Task: estimate the HSE06 result for K2SnTaO6 (#225).
Answer: theoretical band gap 0.00 eV

Task: estimate the PBEsol result for ordered ZnSnP1.5As0.5 (#5).
Answer: mean electron mass 0.05 m_e

Task: estimate the r²SCAN result for Ti2Mo2C3N (#65).
Answer: density 6.884 g/cm³, mean distance to the nearest neighbour 2.091 Å, lattice constant a 6.130 Å, lattice constant b 8.549 Å, lattice constant c 3.109 Å and mean distance from the Mo site to its 6 nearest neighbours 2.172 Å

Task: estimate the r²SCAN result for ordered ZnSe0.8Te0.2 (#119) (-1% isotropic strain within the (100) plane).
Answer: lowest optical phonon at the zone centre (negative if imaginary) 48.00 cm⁻¹

Task: estimate the HSE06 result for ordered CdSe0.8Te0.2 (#139).
Answer: theoretical band gap 0.00 eV
Measurements on CdSe0.8Te0.2 (alloy, P63mc) find a band gap of 1.56 eV (film, optical absorption).

Task: estimate the GAM result for ordered In0.25Al0.75P (#8).
Answer: volume 21.7 Å³/atom

Q: What does HSE06 give for CuSb2 (#58)?
A: The volume is 23.1 Å³/atom.

Task: estimate the r²SCAN result for LiInGeF6 (#149).
Answer: volume 15.1 Å³/atom